LDA run on β-silicon nitride, starting from the P63 structure finished: mean high-frequency relative permittivity = 4.290, n_avg (long-wavelength limit, mean over directions) = 2.071, optical anisotropy Δn (n_e − n_o) = 0.019; vs experiment: electronic permittivity 4, refractive index 2.05 (β, at 589 nm, least principal value)
LDA run on FeMnGe2 (P21, monoclinic), +1.6% uniaxial deformation along [100], cell otherwise fixed finished: magnetization M = 0.75 μB/atom
GGA-PBE run on Sn2CuCo (P-6m2, hexagonal), -3% uniaxial deformation along [11-20], cell otherwise fixed finished: density of states within about 0.2 eV of the Fermi energy = 0.741 states/eV per atom, elastic strain energy = 7.163 meV per atom, applied uniaxial stress (σ > 0 for tension) = -4.159 GPa
GGA-PBEsol run on indium vanadate (Cmmm, orthorhombic) finished: harmonic mean of the directional hole effective masses = 1.889 m_0
PBE+U run on Ni2FeO3 (P-3m1, trigonal), +1.6% biaxial strain parallel to (10-10) (remark: not the ground state) finished: magnetization M = 1.33 μB/atom
GGA-PBEsol run on GaCr2As (P21, monoclinic), applied [100]–[010] shear of +6.75% finished: density of states within about 0.2 eV of the Fermi energy = 0.932 states/eV per atom, spin polarisation near the Fermi level = 22.66 %, maximum local spin moment = 1.276 μB, elastic strain energy = 17.48 meV per atom, σ_shear = 6.275 GPa
GGA-PBEsol run on Ag2TaW (Imm2, orthorhombic), external pressure of 12 GPa (remark: doubtful: the cells may differ in a second way, such as a distortion that only some of them made, so their differences needn't come from the stated change) finished: V/N = 15.9 Å³ per atom
PET-OMAD-S (machine-learned potential) run on ordered ZnS0.5Se0.5 (P4/mmm, tetragonal) finished: isotropic shear modulus μ (Hill approximation) = 42.79 GPa, Young's modulus (Voigt–Reuss–Hill average) = 110.1 GPa, elastic modulus C11 = 141.9 GPa, elastic modulus C12 = 58.92 GPa, elastic modulus C13 = 55.85 GPa, elastic modulus C33 = 147.4 GPa